{"formula": "InSb2O4Br", "sg": "P4/mmm", "xc": "HSE12", "median energy of optical excitations [eV]": 6.857}
{"formula": "BiSbSe3", "sg": "Pmn21", "case": "neutral oxygen interstitial, supercell of 40 atoms", "xc": "HSE06+D3(BJ)", "calculated widest band gap in the vicinity of the Fermi level [eV]": 1.329, "calculated electronic gap between occupied and empty levels [eV]": 1.329}
{"formula": "silver(II) fluoride(101) surface", "sg": "I4/mcm", "case": "3.7 Å thick layer", "xc": "r²SCAN+SOC", "surface formation energy [J m⁻²]": 0.34}
{"formula": "Nb2Co2In", "sg": "P4/mbm", "xc": "PET-OMat-S (machine-learned potential)", "Hill shear modulus [GPa]": 63.91, "Hill-averaged Young's modulus [GPa]": 170.5, "single-crystal elastic constant C11 [GPa]": 233.3, "single-crystal elastic constant C12 [GPa]": 129.5, "single-crystal elastic constant C13 [GPa]": 145.2, "single-crystal elastic constant C33 [GPa]": 235.0}
{"formula": "CsRbSb2S4(100) surface", "sg": "C2", "case": "19.7 Å thick layer", "xc": "HSE06", "E_vac − E_CBM [eV]": 2.42}
{"formula": "In2Ga2S3Se", "sg": "Cm", "case": "two-dimensional structure, 1L", "xc": "PBEsol+D3+SOC", "remark": "doubtful", "E_vac − E_CBM [eV]": 4.37}
{"formula": "ordered Hf0.375Zr0.625N", "sg": "P-1", "case": "sulfur incorporated on the nitrogen sublattice (site 2 of 4), 1 out of 16", "xc": "SevenNet-0 (machine-learned potential)", "substitution energy E_sub [eV]": 1.86}
{"formula": "AgCu4In", "sg": "F-43m", "xc": "HSE06", "DOS within ~0.4 eV of E_F [states/eV per atom]": 0.281}
{"formula": "TiIrCoSi", "sg": "F-43m", "case": "(110) surface, 4.2 Å film", "xc": "r²SCAN+SOC", "remark": "not the ground state", "net spin moment [μB per atom]": 0.12}
{"formula": "HfV3In2C2", "sg": "P3m1", "case": "titanium incorporated on the vanadium sublattice (site 3 of 3), 1 out of 12", "xc": "PET-MAD-S 1.6 (machine-learned potential)", "substitution energy E_sub [eV]": -0.81}
{"formula": "Ni5Al", "sg": "Pmmn", "xc": "r2SCAN", "net spin moment [μB per atom]": 0.32}
{"formula": "LiAuP2(010) surface", "sg": "C2/m", "case": "4.8 Å thick layer", "xc": "LDA", "calculated lowest direct band-gap energy E_dir [eV]": 1.503}
{"formula": "Ca5MgTe5S", "sg": "Cm", "xc": "PBEsol", "volume per atom [Å^3/atom]": 28.9}
{"formula": "In5S7(110) surface", "sg": "C2/m", "case": "10.8 Å thick layer", "xc": "PBEsol+D3(BJ)", "DOS within ~0.2 eV of E_F [states/eV per atom]": 0.252}
{"formula": "Be2Re", "case": "thin film exposing the (10-10) face, approximately 11 Å thick, with Ga on the outermost Be sites", "xc": "PBEsol", "calculated E_g [eV]": 0.00}
{"formula": "ScInSe2", "sg": "R3m", "case": "(11-20) surface, 5.7 Å film", "xc": "SevenNet-0 (machine-learned potential)", "surface formation energy [J m⁻²]": 0.44}
{"formula": "GaAl2B2N5(010) surface", "sg": "Imm2", "case": "14.3 Å thick layer", "xc": "PBEsol", "E_vac − E_CBM [eV]": 2.18}
{"formula": "Pt2NiCu5", "sg": "Pbam", "case": "neutral copper vacancy (site 2 of 3), pure-element reservoirs, 32-atom supercell", "xc": "r2SCAN", "defect formation energy [eV]": 1.32}
{"formula": "RbTlAu2I4", "sg": "I222", "xc": "PET-MAD-S 1.6 (machine-learned potential)", "remark": "without LO-TO splitting", "highest phonon wavenumber at q = 0 (without LO–TO splitting) [cm^-1]": 184}
{"formula": "Zr2Ti2CrN5", "sg": "I4/mmm", "case": "neutral nitrogen vacancy (next to 1 Cr, 1 Ti and 4 Zr), pure-element reservoirs, 50-atom supercell", "xc": "r2SCAN", "defect formation energy [eV]": 3.14}
{"formula": "chalcopyrite MgSiP2", "sg": "I-42d", "xc": "DD-RSH-CAM", "calculated widest band gap in the vicinity of the Fermi level [eV]": 2.057, "calculated electronic gap between occupied and empty levels [eV]": 2.057, "expt.": "band gap = 2.34 eV (chalcopyrite, UV-vis-NIR transmittance)"}
{"formula": "Hf5Zr2N7", "sg": "I4/mmm", "xc": "r2SCAN", "E_form [eV atom⁻¹]": -1.90}
{"formula": "Ni3AgIn2", "sg": "P-6m2", "case": "neutral silver-on-nickel antisite, supercell of 36 atoms", "xc": "r2SCAN", "avg. 1NN radial relaxation around the defect (+ outward, − inward) [angstrom]": 0.084, "maximum host-atom displacement Δr_max [angstrom]": 0.156}
{"formula": "HfW2MoSi7As", "sg": "Amm2", "case": "middle pair", "xc": "WC", "remark": "doubtful: it includes the strain energy of another functional's geometry", "E_int of the pair (< 0 for attraction) [eV]": 0.041}